InGaSbP (space group P4/nmm)
functional: PET-MAD-S 1.6 (machine-learned potential)
atomic volume: 22.4 Å^3/atom

ordered KAlSe<sub>0.5</sub>S<sub>1.5</sub> (space group P1)
functional: PET-MAD-S 1.6 (machine-learned potential)
atomic volume: 31.3 Å^3/atom

PbAgLa (space group P6<sub>3</sub>mc)
functional: r2SCAN meta-GGA
atomic volume: 27.6 Å^3/atom

ZrGeO4 (space group I-4m2)
functional: GGA-PBEsol
atomic volume: 12.4 Å^3/atom
lab value: ZrGeO4 (I41/a): volume 10.41 Å³/atom (diffraction)

Sn<sub>3</sub>Cd<sub>2</sub>O<sub>8</sub> (space group C2/m), at p = 6 GPa
functional: SevenNet-0 (machine-learned potential)
atomic volume: 13.5 Å^3/atom

Al<sub>2</sub>CuNiPt<sub>2</sub>Ti<sub>2</sub> (space group P-4m2)
functional: GGA-PBEsol
atomic volume: 13.9 Å^3/atom

Cs2Pb2I4ClBr (space group Amm2)
functional: r2SCAN meta-GGA
atomic volume: 45.3 Å^3/atom

zinc-blende ZnO, -0.8% [110] uniaxial strain
functional: r²SCAN+rVV10
atomic volume: 11.7 Å^3/atom
lab value: unstrained ZnO (P63mc): volume 11.90 Å³/atom (293 K, diffraction)

InBiSb<sub>2</sub>S<sub>6</sub> (space group Cm)
functional: r²SCAN+D3(BJ)
atomic volume: 24.5 Å^3/atom

CrCaF<sub>6</sub> (space group R-3)
functional: SevenNet-0 (machine-learned potential)
atomic volume: 17.3 Å^3/atom
lab value: volume 14.54 Å³/atom (diffraction)

BaZnO<sub>2</sub> (barium zinc oxide) (space group Cmcm), (010) biaxial strain, ε = -1%
functional: PBEsol+D3(BJ)
atomic volume: 14.8 Å^3/atom
lab value: unstrained BaZnO2 (P3121): volume 16.84 Å³/atom (diffraction)

AuNb<sub>6</sub>Ta (space group Pm-3)
functional: HSE06 hybrid DFT
atomic volume: 17.9 Å^3/atom